Computed values

With PET-OMat-S (machine-learned potential), we obtain for Sc3Fe2Ru6Ni [R-3m] (remark: without LO-TO splitting) a highest zone-center phonon of 310 cm-1.
With WC, we obtain for ZrTaV2O6 [R3] a calculated band gap of 0.00 eV.
Calculations on TiAl3-type Pd3In (biaxially strained by -3% in the (001) plane, cell otherwise fixed) with PET-OMat-S (machine-learned potential) yield an energy relative to the unstrained cell of 29.40 meV/atom and a mean in-plane stress, positive in tension of -10.44 GPa.
With PET-OMAD-S (machine-learned potential), we obtain for WTa3Se8 [P-6m2] (remark: doubtful: it includes the strain energy of another functional's geometry) a formation energy of -0.76 eV/atom.
Calculations on MnFe2B4 [Immm] with MACE-MPA-0 (machine-learned potential) yield a lowest optical phonon at the zone centre (negative if imaginary) of 192.3 cm⁻¹.
With optPBE-vdW, we obtain for Zr2RhNiCu2In2 [P-4m2] a formation energy of -0.39 eV/atom.
Calculations on MoNbS4 [Pmma] with HISS (remark: doubtful: it includes the strain energy of another functional's geometry) yield an energy relative to the Pmmn order of 0.868 meV/atom.
With rVV10, we obtain for Kr [Fm-3m] (at 1.5 gigapascals) an electron effective mass of 0.38 m_e. In experiments on Kr (solid, Fm-3m) at ambient pressure, the electron mass is 0.5 m_e (from Wannier series of methyl iodide impurity, impurity absorption spectra).
With LDA, we obtain for Hf4BO3 [Pm-3m] a density of states within about 0.2 eV of the Fermi level of 0.434 states/eV per atom.
Calculations on MgScPt2Ga2 [P-3m1] with PET-MAD-S 1.6 (machine-learned potential) yield a lowest optical phonon at the zone centre (negative if imaginary) of 28.27 cm⁻¹.
Calculations on B2PN [Amm2] with rev-vdW-DF2 yield a calculated band gap of 0.27 eV.
Calculations on W2SSe3 [P3m1] with r²SCAN-L (remark: doubtful: it includes the strain energy of another functional's geometry) yield a formation energy of -0.65 eV/atom.
Calculations on WPd4Ag [Pmmm] with BEEF-vdW yield a volume of 16.0 Å³/atom.
With r2SCAN, we obtain for LuRu2GaC [Cmcm] (remark: doubtful: it includes the strain energy of another functional's geometry) a formation energy of -0.45 eV/atom.
With r2SCAN, we obtain for Mo2Ni7 [C2/m] a volume of 11.5 Å³/atom.
Calculations on epsilon-NbN [P63/mmc] with rSCAN (remark: doubtful: differences from other cells or methods may come from unequal k-meshes, smearings or other settings) yield a volume of 11.0 Å³/atom. Experimentally, NbN (Fm-3m) has a volume of 10.47 Å³/atom (diffraction).